First-principles data

LaNi4Co [No. 65] / GGA-PBEsol / total magnetic moment per atom 0.4 Bohr magnetons per atom
FeTi2S4 [No. 216], (111) in-plane biaxial strain of +3% / LAK / total magnetic moment per atom 0.2 Bohr magnetons per atom
Fe3Ge [No. 225] / SCAN+rVV10 / total magnetic moment per atom 1.7 Bohr magnetons per atom [experimental value: saturation moment per atom 1.323 μB (saturation magnetisation)]
CuFeF4 [No. 60] / PBE+U / total magnetic moment per atom 0.0 Bohr magnetons per atom
Ru4Co5Ni [No. 187] / MS-B86bl / total magnetic moment per atom 0.9 Bohr magnetons per atom
BaY2FeO6 [No. 148] / rSCAN / total magnetic moment per atom 0.4 Bohr magnetons per atom
PuIn2 [No. 65], (100) in-plane biaxial strain of +0.75% / HSEsol (remark: not the ground state) / total magnetic moment per atom 0.0 Bohr magnetons per atom
USb [Fm-3m] / r²SCAN / total magnetic moment per atom 1.4 Bohr magnetons per atom
Mn2CoSn3 [Cmmm] / GGA-PBEsol / total magnetic moment per atom 0.8 Bohr magnetons per atom
GdBi2O4Cl [No. 123], (001) in-plane biaxial strain of -3% / r²SCAN / total magnetic moment per atom 0.9 Bohr magnetons per atom
Mn4Pt2ZnCu [C222] / BEEF-vdW / total magnetic moment per atom 0.0 Bohr magnetons per atom
HfCr2In [No. 123] / r²SCAN (remark: not the ground state) / total magnetic moment per atom 1.2 Bohr magnetons per atom
Co2Ag2Cu [No. 107] / r²SCAN (remark: doubtful: it relaxed to a cell whose proportions differ from the given one's by over 8%) / total magnetic moment per atom 0.7 Bohr magnetons per atom
BiTl2FeO6 [No. 146] / PBEsol+SOC (remark: not the ground state) / total magnetic moment per atom 0.5 Bohr magnetons per atom
USbTe [P4/nmm] / LDA (VWN) / total magnetic moment per atom 0.8 Bohr magnetons per atom [experimental value: saturation moment per atom 0.6433 μB (2 K, vibrating-sample magnetometry)]
FeCoB2 [Amm2], +3% biaxial strain in the (100) plane / optB86b-vdW / total magnetic moment per atom 0.2 Bohr magnetons per atom
Ba3FeTa2O9 [No. 164], (0001) biaxial strain, ε_∥ = +3%, ε_⊥ = 0 / r²SCAN / total magnetic moment per atom 0.3 Bohr magnetons per atom
La2CuN3 [No. 71], (100) in-plane biaxial strain of +2.4% / GGA-PBEsol / total magnetic moment per atom 0.0 Bohr magnetons per atom
Ni7Co [R-3m], on the lattice of Mn7Co / GGA-PBEsol / total magnetic moment per atom 0.7 Bohr magnetons per atom
UGeTe [No. 139] / HSE06 / total magnetic moment per atom 0.7 Bohr magnetons per atom
BaYb2NiO5 [No. 71], +1.5% [001] uniaxial strain / r²SCAN (remark: 4f moments left out) / total magnetic moment per atom 0.2 Bohr magnetons per atom
YLuTi2O6 [No. 164] / r²SCAN / total magnetic moment per atom 0.0 Bohr magnetons per atom
PbVS3 [No. 36], in the ferromagnetic phase / LC-ωPBE / total magnetic moment per atom 0.2 Bohr magnetons per atom
PbCoS2 [No. 129], in the ferromagnetic phase / AM05 (remark: doubtful) / total magnetic moment per atom 0.0 Bohr magnetons per atom